Computed values

MgNiP2O7 in P1 was studied in r2SCAN+U, where its average volume per atom equals 11 Å^3/atom.
Within r2SCAN meta-GGA, Cu3Ge2Sb in P63/mmc is found to have a volumetric mass density of 7.60 g/cc, a decomposition energy ΔE_d (compound minus competing phases) of 112 meV per atom, a cohesive energy of 3.55 eV atom⁻¹ and a DOS at the Fermi level of 0.38 per eV per atom.
Within Boltzmann equation in r2SCAN+rVV10, InGaP2 in Pmc21 (temperature: 300) is found to have an isotropically averaged lattice contribution to the thermal conductivity at 300 K (vdW-corrected r2SCAN) of 51.6 W/mK, a worst-direction phonon thermal conductivity k_ph at 300 K (Boltzmann transport, r2SCAN) of 47.27 W/mK, a κ_L,max/κ_L,min at 300 K (r2SCAN, BTE) of 1.22, a mean ratio of phonon line width to phonon frequency at 300 K (DFT-BTE, r2SCAN) of 0.23 % and a r2SCAN BTE coherent share of κ_lat at 300 K of 0.08 %.
Within HSE06 hybrid DFT, MgInSbTe in R3m is found to have a calculated direct band gap of 1.20 eV.
Within r2SCAN meta-GGA, Ca₄MgRu in F4̄3m is found to have a modulus of rigidity of 17 GPa and an elastic modulus of 43 GPa.
Within r2SCAN, for the best-conducting or the mean polarisation, KCu3Au2 in P6/mmm is found to have an energy of the lowest-lying plasmon mode for the most conducting or the mean polarization of 7.21 eV.
Al₂CN in Pmc2₁ (NSP calculation) was studied in r2SCAN meta-GGA, where its E_form equals -0.5 eV atom⁻¹.
Within r2SCAN meta-GGA, Zr₄InC₃ in P6₃/mmc (spin-orbit: if heavy) is found to have a ρ_ph(300 K) along the best-conducting direction (r2SCAN, SOC-corrected where applicable) of 17.10 μΩ-cm, a r2SCAN electrical resistivity anisotropy ratio (max/min, including any SOC correction) of 4.73, a r2SCAN Ziman electron-phonon resistivity at 77 K, SOC-corrected where applicable of 2.96 μΩ-cm, a d ln ρ_e-ph/dT at T = 300 K (r2SCAN, SOC-corrected where applicable) of 0.410 % per K, an electron Drude lifetime τ_D at T = 300 K from r2SCAN, with spin–orbit correction if any of 22.3 fs and a r2SCAN plasma energy including any spin-orbit correction of 3.08 eV.
orthorhombic molybdic anhydride was studied in r2SCAN meta-GGA, where its average volume per atom equals 13 Å^3/atom. Experimentally, it has a volume of 12.68 Å³/atom (diffraction).
Within r2SCAN meta-GGA, Ti₆Ni₁₆Si₇ G-phase is found to have a v_F of 1.67 10⁵ m/s.
K₄MgP₁₄ in P1̄ was studied in r2SCAN meta-GGA, where its average volume per atom equals 27 Å^3/atom.
SnGeO₄ in P2/c (temperature: 300, bands: hse06, carriers: electrons, doping: 19) was studied in derived from HSE06 and from r2SCAN's bands fitted to HSE06's (with spin-orbit coupling), where its calculated E_g (with SOC) equals 3.53 eV.
La₁₀Se₉S₁₀ in P4̄ was studied in r2SCAN meta-GGA, where its average volume per atom equals 25 Å^3/atom.
Pa2Fe3Co in Cm was studied in r2SCAN meta-GGA (remark: the magnetic order is undecided), where its net spin moment equals 0.0 μ_B/atom.
ZnGa12As2Te13 in Cm was studied in r2SCAN+rVV10, where its volumetric mass density equals 5.52 g/cc, its decomposition energy ΔE_d (compound minus competing phases) equals 24 meV per atom and its cohesive energy equals 3.14 eV atom⁻¹.
trisodium arsenide in Fm3̄m (temperature: 600, bands: hse06, doping: 21) was studied in Boltzmann transport at a constant relaxation time (r2SCAN's bands fitted to HSE06's, without spin-orbit coupling), where its power factor S²σ at optimal electron doping at 600 K for a relaxation time of 10 fs equals 3.1 μW/(cm K²), its maximum n-type power factor along the best axis at 600 K (τ = 10 fs) equals 3.1 μW/(cm K²), its n-type PF_best/PF_worst at 600 K and the optimal doping for the best axis equals 1.0, its Seebeck coefficient at 600 K and a hole concentration of 10²¹ cm⁻³ in the constant relaxation time approximation equals 174 μV K⁻¹, its conductivity mass for p-type doping of 10²¹ cm⁻³ at 600 K equals 1.09 m_0 and its hole complexity factor at 600 K and p = 10²¹ cm⁻³ equals 6.5.